Calculated properties

Calculations on ZnSnO3 (C2/m) (+3.6% uniaxial strain along [010]) with MACE-MPA-0+D3(BJ) (machine-learned potential) yield an atomic volume of 12.6 Å3/atom. Calculations on CrMnSe2 (P4/mmm) with DFT-LDA yield a N(E) within ~0.2 eV of EF of 0.706 states/eV per atom, an avg. Fermi velocity vF of 5.070 10⁵ m/s, a spin polarisation of the electronic states near the Fermi level of -1.94 % and a highest spin moment of any atom of 3.571 μB. Calculations on Y2Sc2InGa2N7 (Imm2) (-1% biaxial strain in the (010) plane) with r²SCAN yield an atomic volume of 11.9 Å3/atom. With SevenNet-l3i5 (machine-learned potential), we obtain for TiMo2B6 (R-3m) an E_form of -0.60 eV per atom. Calculations on HfMo3N4 (P-3m1) with GGA-PBEsol yield a N(E) within ~0.2 eV of EF of 0.364 states/eV per atom. Calculations on B27 FeB (+1.2% biaxial strain in the (100) plane) with GGA-PBE yield a N(E) within ~0.2 eV of EF of 0.832 states/eV per atom, a spin polarisation of the electronic states near the Fermi level of -72.99 %, a highest spin moment of any atom of 1.208 μB, a strain energy of 2.955 meV/atom and a half-trace of the in-plane stress tensor (compression negative) of 4.905 GPa. In the lab, unstrained FeB (Pnma) shows an ordered moment of 1.1 μB (for Fe, 4 K, magnetisation). With GFN1-xTB (tight binding), we obtain for B2NAs (C2/m) (-2% biaxial strain in the (001) plane) a calculated energy gap of 0.00 eV. With GGA-PBEsol, we obtain for SnSiGe2 (I-42d) (-1% biaxial strain in the (001) plane) (remark: without LO-TO splitting) a maximum zone-center phonon frequency (no LO-TO splitting) of 397 cm-1. With GGA-PBE, we obtain for TiNbO4 (P-4m2) (at 5 GPa) a lattice constant a of 3.460 Å, a cell length c of 5.117 Å, a ρ of 5.549 g/cm3, an average nearest-neighbor distance of 1.964 Å, a shortest O–neighbor distance in the first coordination shell of 1.962 Å and a distance from O to its farthest first-shell neighbor of 1.965 Å. With GGA-PBEsol, we obtain for cubic HfO2 an atomic volume of 10.5 Å3/atom. When it is measured, the volume is 11.15 Å³/atom (diffraction). With DFT-LDA, we obtain for InB3N2As2 (Pmm2) (remark: doubtful) a N(E) within ~0.2 eV of EF of 0.026 states/eV per atom. Calculations on Ga3AlO6 (R3) with r²SCAN yield an elastic tensor component C13 of 133.4 GPa, an elastic tensor component C33 of 402.3 GPa, an elastic tensor component C44 of 98.62 GPa, a Poisson's ratio (Hill) of 0.292, an isotropic aggregate VP of 8.171 km s⁻¹ and a transverse wave speed cT in a polycrystalline solid of 4.428 km s⁻¹. Calculations on GeSSe (P3m1) with SevenNet-l3i5+D3(BJ) (machine-learned potential) yield an atomic volume of 20.3 Å3/atom. Calculations on wurtzite ZnS (P6_3mc) (-3% uniaxial strain along [11-20]) with SevenNet-0+D3(BJ) (machine-learned potential) yield a strain energy of 4.627 meV/atom and a uniaxial normal stress (compression negative) of -2.526 GPa. Calculations on AlB5N6 (R3) (at 2 GPa) with HSE06@PBE yield a calculated energy gap of 6.59 eV. Calculations on Si3Ge2Sn (P3m1) with GFN1-xTB (tight binding) yield an atomic volume of 24.1 Å3/atom. Calculations on NaYbS2 (R-3m) (-2% uniaxial strain along [0001]) with SevenNet-0+D3(BJ) (machine-learned potential) (remark: doubtful: it relaxed to a cell whose proportions differ from the given one's by over 8%) yield an atomic volume of 21.8 Å3/atom. When unstrained NaYbS2 (R-3m) is measured, the volume is 22.07 Å³/atom (diffraction). With rigid-ion Morse (force field), we obtain for SnGe2O6 (C222) (remark: without LO-TO splitting) a maximum zone-center phonon frequency (no LO-TO splitting) of 1036 cm-1. With GGA-PBEsol, we obtain for zinc-blende AgI a ρ of 5.819 g/cm3, an average nearest-neighbor distance of 2.792 Å, a lattice constant a of 6.447 Å and a mean Ag-site bond distance (CN = 4) of 2.792 Å. In experiments on it, the density is 5.68 g/cm³ (miersite, zincblende) and a = 6.473 Å (sphalerite, 298 K). With GGA-PBE, we obtain for Li18Sn5Si3 (P3m1) (on the lattice of Li18Si3Ge5) a N(E) within ~0.4 eV of EF of 0.199 states/eV per atom. Calculations on Zn4Se3Te (P3m1) with r²SCAN (remark: doubtful: it includes the strain energy of another functional's geometry) yield an E_form of -0.75 eV per atom. With HSE, we obtain for cubic CdS (F-43m) (+1.5% uniaxial strain along [111]) a calculated minimum direct band gap of 1.812 eV. When unstrained CdS (zincblende, F-43m) is measured, the band gap is 2.4 eV (300 K, direct). With r²SCAN, we obtain for tetragonal LaVO4 (I4_1/amd) (+3% biaxial strain in the (100) plane) an atomic volume of 15.8 Å3/atom. In experiments on unstrained LaVO4 (P21/c), the volume is 13.91 Å³/atom (diffraction). With r²SCAN, we obtain for trigonal Se an elastic tensor component C33 of 81.14 GPa, an elastic tensor component C44 of 14.22 GPa, a Poisson's ratio (Hill) of 0.270, an isotropic aggregate VP of 2.333 km s⁻¹, a transverse wave speed cT in a polycrystalline solid of 1.310 km s⁻¹ and a θD from the mean sound velocity of 141.1 K. In experiments on it, the C33 is 74.1 GPa, the C44 is 18.3 GPa (single crystal), the Poisson's ratio is 0.27 (from measured elastic constants, ultrasonic), the longitudinal speed of sound is 3350 m/s (293 K) and the Debye temperature is 150 K (hexagonal, low-temperature value). In experiments on Se (amorphous), the transverse speed of sound is 0.96 km/s (290 K). Calculations on PdAu (R-3m) with EAM (force field) yield an atomic volume of 15.8 Å3/atom. Calculations on PbGe (F-43m) with r²SCAN yield a ρ of 7.280 g/cm3, an average nearest-neighbor distance of 2.747 Å, a lattice constant a of 6.344 Å and a mean Pb-site bond distance (CN = 4) of 2.747 Å. With HSE, we obtain for an isolated sheet of TiMo3S6Se2 (+3% biaxial strain in its plane) (remark: doubtful: the step to a band edge, which was taken from another method's bands, may not hold here) a calculated energy gap of 0.49 eV. With PET-MAD-S 1.6 (machine-learned potential), we obtain for W2CoPtP2 (Pmn2_1) (-0.5% biaxial strain in the (001) plane) an atomic volume of 13.2 Å3/atom. With SevenNet-l3i5 (machine-learned potential), we obtain for La2ScO2 (I4/mmm) a bulk modulus B of 34 GPa. With r²SCAN, we obtain for CoIrGeSi (Pmn21) a N(E) within ~0.2 eV of EF of 0.464 states/eV per atom. Calculations on Pb2SnI6 (P-3m1) (+3% biaxial strain in the (0001) plane) with rVV10 yield a lattice constant a of 4.723 Å, a cell length c of 20.17 Å, a ρ of 5.517 g/cm3, an average nearest-neighbor distance of 3.285 Å, a shortest Sn–neighbor distance in the first coordination shell of 3.264 Å and a distance from Sn to its farthest first-shell neighbor of 3.264 Å. Calculations on Ge2Si (I-4m2) with PET-MAD-S 1.6 (machine-learned potential) yield a frequency of the lowest Γ-point optical mode (negative values denote imaginary frequencies) of 85.47 cm-1.